Q: What does PBE give for half-Heusler LuNiSb (F-43m) (remark: doubtful: the gap is so narrow that the bands may be inverted)?
A: The hole effective mass (harmonic mean over directions) is 0.241 m₀.
In the lab, it shows a hole mass of 1.2 m_e (300 K, density-of-states mass).

Q: What does PBE give for monoclinic HfSn3O8 (Pm, No. 6) (uniaxially strained by +0.8% along [100])?
A: The strain-induced change in total energy is 0.038 meV/atom and the uniaxial stress (tension positive) is 0.082 GPa.

Task: estimate the PET-MAD-S 1.6 (machine-learned potential) result for rhombohedral Al4NP2As (R3m, No. 160).
Answer: elastic tensor component C44 46.85 GPa

Q: What does r2SCAN give for tetragonal LaBi2O4Cl (P4/mmm, No. 123) (shear strain of +2.25% between the [110] and [001] directions)?
A: The calculated bandgap is 1.7 eV.
Measurements on unstrained LaBi2O4Cl (P21/c) find a band gap of 2.79 eV (powder, optical absorption edge).

Task: estimate the MACE-MPA-0 (machine-learned potential) result for NaLiTi2O4 (C2/m).
Answer: atomic volume 10 Å³/atom

Q: What does PBE give for antifluorite Li2O?
A: The νH is 0.172, the longitudinal sound speed in the polycrystalline material is 9.126 km s⁻¹, the speed of sound (shear waves, polycrystal) is 5.746 km s⁻¹ and the ΘD (elastic) is 922.2 K.

Q: What does PBE give for RuNi3Si4 (Pm)?
A: The Ru-site bond length averaged over the 10 nearest neighbours is 2.578 Å.

Task: estimate the PBE+D3(BJ) result for Bi7AsSe4 (P3m1) (+3% shear strain between [1-100] and [0001]).
Answer: calculated bandgap 0.0 eV

Task: estimate the PBE+rVV10L result for rhombohedral CoFe (R-3m, No. 166) (remark: doubtful: it includes the strain energy of another functional's geometry).
Answer: E_form 0.1 eV per atom

Task: estimate the AM05 result for hexagonal Pd2Si (P63/mmc, No. 194) (at a pressure of 4.5 GPa).
Answer: calculated bandgap 0.0 eV
As measured, Pd2Si (P-62m) at ambient pressure has a band gap of 0 eV (a metal, no gap).

Task: estimate the TPSS result for hexagonal close-packed Ta (remark: doubtful: it includes the strain energy of another functional's geometry).
Answer: E − E_bcc 290.4 meV/atom

Task: estimate the PBE result for an atomically thin sheet of LaZrBr2 (in-plane εxx = εyy = +3.6%).
Answer: density of electronic states g(E) within roughly 0.2 eV on either side of the Fermi level 1.218 states/eV per atom, strain-induced change in total energy 16.35 meV/atom and avg. in-plane σ2D (tension > 0) 2.240 N/m